Compound; Space group; Case; Theory; Remark; Largest atomic spin magnetic moment [μ_B]; measured
NaLiMnTa3O8; R3m; -; DFT-PBE; -; 3.613; -
Cs2NiO2; I4/mmm; -; DFT-PBEsol; -; 1.181; -
(010)-oriented GdYGe2 surface; Amm2; film 4.3 angstroms in thickness; DFT-r2SCAN; -; 7.277; -
Li2FeTe2; P-4m2; -; revTPSS; not the ground state; 3.343; -
Ti5SiN8; I-4; neutral nitrogen self-interstitial (N_i), 28 atoms/cell; DFT-r2SCAN; -; 0.236; -
In2CS; R3m; Ti substituting for In (4-fold site), 1 in 14; DFT-PBE; -; 0.543; -
(100)-oriented Sr2HfRuO6 surface; I4/m; film 5.7 angstroms in thickness; DFT-PBE; doubtful: differences from other cells or methods may come from unequal k-meshes, smearings or other settings; 0.883; -
(100)-oriented MnVO4 surface; Cmmm; film 12.6 angstroms in thickness; HSEsol; -; 2.635; -
ordered In0.25Ga0.5Al0.25Sb; Pm; substitutional lead on the indium site (Pb_In), substitution level 1/4; HSE06+D3(BJ); -; 0.069; -
TiNbO4; I-4m2; -; DFT-PBE; -; 0.472; -
KCuBi2O6; R32; -; DFT-PBE; -; 0.122; -
tetragonal Sr2ZnMoO6; -; neutral vacant oxygen site (Va_O) (6-fold site), 30 atoms/cell; DFT-r2SCAN; doubtful; 0.474; -
ScBi2FeO6; R3; substitutional nickel on the iron site (Ni_Fe), substitution level 1/4; DFT-PBE; -; 3.947; -
ilmenite-type MgMnO3; -; -; DFT-PBEsol; -; 2.651; ordered moment 2.527 μB (for Mn, 3 K, powder neutron diffraction)
CrI3 (chromic iodide); P3112; 2D slab, N = 2 layers; DFT (LDA); -; 3.359; -
ordered ZrGe0.5Si0.5O4; Cmm2; neutral vacant zirconium site (Va_Zr) (site 2 of 2), 24 atoms/cell; mBJ; -; 0.780; -